Simulation summary

Within PET-OMat-S (machine-learned potential), As2In3P in I-4m2 is found to have a volume of 28.6 Å³/atom.
Within PET-OMAD-S (machine-learned potential), TaAl2 in Cmmm is found to have a volume of 15.8 Å³/atom.
Pt2Si3 in P63/mmc was studied in PBEsol, where its volume equals 15.8 Å³/atom.
CdZn3S4 in Amm2 was studied in MACE-MPA-0 (machine-learned potential), where its volume equals 21.6 Å³/atom.
Within PBEsol, Lu3Si2F in P-4m2 is found to have a volume of 21.0 Å³/atom.
MoN2Zr in P-3m1 was studied in PBE, where its volume equals 11.1 Å³/atom.
Al2CuNi in P-6m2 was studied in PET-OMat-S (machine-learned potential), where its volume equals 13.0 Å³/atom.
L12 TiPt3 in Pm-3m was studied in PBEsol, where its volume equals 14.8 Å³/atom. Experiment gives it a volume of 14.80 Å³/atom (diffraction).
ordered Ta0.5Nb1.5VN3 in P3m1 was studied in PBE, where its volume equals 10.2 Å³/atom.
GaAlAs2 in P3m1 (P3m1 order with 17% unlike pairs) was studied in PBEsol, where its volume equals 23.0 Å³/atom.
Within PBEsol, ordered Si0.5Ge0.5 in Pmma is found to have a volume of 21.4 Å³/atom.
ordered Cd0.25Zn0.75S0.5Te0.5 in Amm2 (Ima2 configuration) was studied in PET-MAD-S 1.6 (machine-learned potential), where its volume equals 25.3 Å³/atom.